Computed values

When a (10-10)-oriented surface of SnInPd4Ca2 in P-3m1 (3.9 Å film) is calculated with HSE (remark: doubtful: it includes the strain energy of another functional's geometry), the surface energy per unit area is 1.16 J/m2.

When neutral B in an interstitial position (B_i) in laitakarite (Bi4Se2S) (28-atom cell) is calculated with MS1, the electronic density of states near the Fermi level (within about 0.4 eV) is 0.274 states/eV per atom.

When Rh3La2MgGe4 in P-4m2 is calculated with HSE, the electronic density of states near the Fermi level (within about 0.4 eV) is 0.475 states/eV per atom.

When CaIn2Bi2 in P63/mmc is calculated with PET-OMAD-S (machine-learned potential), the arithmetic mean of the Voigt and Reuss shear moduli is 14.71 GPa, the E_VRH is 38.67 GPa, the elastic constant C11 is 60.95 GPa, the elastic constant C12 is 23.81 GPa, the elastic constant C13 is 23.39 GPa and the elastic constant C33 is 50.68 GPa.

We ran GGA-PBEsol on a (010)-oriented surface of AgSr4 in Fdd2 (3.8 Å film) and found that its E_vac − EF is 2.58 eV.

Experimentally, bulk ZnAgPS4 (Pna21) has a band gap of 2.76 eV (powder, optical gap). When a (100)-oriented surface of ZnAgPS4 in I-4 (5.7 Å film) is calculated with HSE, the calculated band gap is 3.62 eV.

We ran GGA-PBEsol on a neutral Ge-site vacancy (V_Ge) in InLa2Ge in Amm2 (28-atom cell, from the pure elements) and found that its E_form is 2.74 eV.

We ran HSE on a (001)-oriented surface of GaNi8Pt2 in C2/m (10.9 Å film) (remark: doubtful: it includes the strain energy of another functional's geometry) and found that its surface energy per unit area is 1.72 J/m2.

When a neutral Li-on-Sb antisite in K2LiSb in Cmcm (32-atom cell, from the pure elements) is calculated with HSE (remark: doubtful: it includes the strain energy of another functional's geometry), the E_form is 3.76 eV.

We ran r²SCAN on a Pb substitutional on Sn (Pb_Sn) in SnGeSi10 in Pmm2 (1 in 4) and found that its a is 3.923 Å, its cell length b is 3.927 Å, its unit-cell edge length c is 16.73 Å, its ⟨d⟩ from the doped site to its 4 NNs is 2.590 Å and its relative change in volume per atom is 0.309 %.

We ran GGA-PBEsol on a Zn substitutional on Al (Zn_Al) in Al2InSc4N7 in R-3m (25% Zn) (remark: doubtful: the cells may differ in a second way, such as a distortion that only some of them made, so their differences needn't come from the stated change) and found that its calculated maximum bandgap in the neighbourhood of the Fermi energy is 0.576 eV.

We ran vdW-DF2 on the (110) surface of La3Ag2Zn in P4/mmm (5.3 Å film) and found that its calculated band gap is 0.00 eV.

When a neutral Te vacancy in AgNiTe2 in R-3m (28-atom cell, from the pure elements) is calculated with HSE (remark: doubtful: it includes the strain energy of another functional's geometry), the E_form is 0.72 eV.

When a (11-20)-oriented surface of Zn2CdSTe2 in P3m1 (4.2 Å film) is calculated with r2SCAN+SOC, the valence band maximum below the vacuum level is 5.76 eV.

When a Fe substitutional on Ge (Fe_Ge) in α-cristobalite germanium dioxide in P4_12_12 (1 in 8) is calculated with r²SCAN, the total magnetic moment per cell is 4 Bohr magnetons and the maximum local spin moment is 3.075 Bohr magnetons.

In the lab, undoped Cd2P3I (C2/c) shows a band gap of 1.74 eV (powder). When a Te substitutional on I (Te_I) in Cd2P3I in C2/c (1 in 6) is calculated with HSE, the calculated maximum bandgap in the neighbourhood of the Fermi energy is 1.620 eV and the calculated gap between the highest occupied and lowest unoccupied levels is 0.000 eV.

We ran GGA-PBEsol on a neutral Li-site vacancy (V_Li) (site 1 of 6) in Li3TaO4 (lithium orthotantalate) in P2/c (48-atom cell) and found that its total magnetic moment per cell is 0.990 Bohr magnetons and its maximum local spin moment is 0.171 Bohr magnetons.

We ran r²SCAN on InCuPdRh in F-43m and found that its a is 6.198 Å.

We ran r2SCAN+D3(BJ) on VNb3O10 in Pm (remark: doubtful: the cell and its end members may not have kept one structure) and found that its V2O5–Nb2O5 mixing energy (Pmmn endmembers as reference) is 14.34 meV per atom.

When Rh2TiHfSi2 in Pmn2_1 is calculated with PET-OMat-S (machine-learned potential), the atomic volume is 15.2 Å3/atom.

When damiaoite (In2Pt) is calculated with LDA, the electronic density of states near the Fermi level (within about 0.2 eV) is 0.381 states/eV per atom and the avg. Fermi velocity vF is 11.33 10⁵ m/s.

We ran MGGAC on W4Ti3HfAs8 in Cm and found that its calculated band gap is 0.00 eV.

When a (100)-oriented surface of La3NOS2 in C2/m (7.8 Å film) is calculated with vdW-DF, the E_vac − E_CBM is 2.37 eV.

When the (110) surface of TiV5 in C2/m (10.9 Å film) is calculated with r2SCAN+rVV10, the electronic density of states near the Fermi level (within about 0.2 eV) is 1.336 states/eV per atom.

We ran r²SCAN on a (010)-oriented surface of CuPbF4 in C2/m (11.5 Å film) (remark: doubtful: it includes the strain energy of another functional's geometry) and found that its surface energy per unit area is 0.68 J/m2.

When a neutral Zr-site vacancy (V_Zr) (site 2 of 4) in Mo4Zr4CN7 in Pm (32-atom cell) is calculated with r²SCAN, the electronic density of states near the Fermi level (within about 0.4 eV) is 0.330 states/eV per atom.

When a (10-11)-oriented film of MgB2 (magnesium diboride) (about 11 Å thick, with Au for the outermost Mg) is calculated with HSE, the electronic density of states near the Fermi level (within about 0.2 eV) is 0.111 states/eV per atom.

We ran HSE on a (110)-oriented surface of In2Pt2Sr in C2/m (12.1 Å film) and found that its calculated band gap is 0.00 eV.

We ran HSE on a (100)-oriented surface of Ti2Sc2Ge2N in I4/mmm (6.0 Å film) and found that its calculated band gap is 0.00 eV.

We ran GGA-PBEsol on a (100)-oriented surface of In2Ti in Cmmm (4.2 Å film) and found that its E_vac − EF is 3.95 eV.

When Au substituting for Rh (next to 2 Al and 10 Rh) in Rh7Al in Fm-3m (1 in 28) is calculated with LDA, the electronic density of states near the Fermi level (within about 0.4 eV) is 1.030 states/eV per atom.

When a (10-10)-oriented film of Sn2Ir2Mg (about 12 Å thick (on the ordered crystal's own axes)) is calculated with HSE, the E_vac − EF is 4.62 eV.